CsC4O3N2H4Br (P21/c): theory against experiment

Volume. Calculations give 13.67 Å³/atom with r2SCAN+rVV10 and 14.57 Å³/atom with r2SCAN. In the lab it is 14.39 Å³/atom (293 K, diffraction).